With hybrid DFT (HSE06), we obtain for Pb2SbCl [R-3m] a volume of 32.2 Å³/atom.
With DFT (r2SCAN), we obtain for cubic Y3Tl [Pm-3m, cubic] a volume of 28.9 Å³/atom.
Calculations on CsCl-type strontium monoxide with r2SCAN+rVV10 yield a volume of 14.7 Å³/atom. In experiments on SrO (Fm-3m), the volume is 17.18 Å³/atom (diffraction).
Calculations on triclinic Pt4Te3Cl4 [P-1, triclinic] with HSE06+D3 yield a volume of 23.8 Å³/atom.
With r2SCAN+rVV10, we obtain for monoclinic Ge3TcS8F48 [C2/m, monoclinic] a volume of 14.1 Å³/atom.
With DFT (r2SCAN), we obtain for Zr3Hg [Pm-3n] a volume of 21.8 Å³/atom. As measured, it has a volume of 21.48 Å³/atom (diffraction).
With DFT (r2SCAN), we obtain for tetragonal MgZr2Ir2 [I4/mmm, tetragonal] a volume of 17.6 Å³/atom.
With DFT (r2SCAN), we obtain for monoclinic PuCoSi2 [P2_1/m, monoclinic] a volume of 16.2 Å³/atom.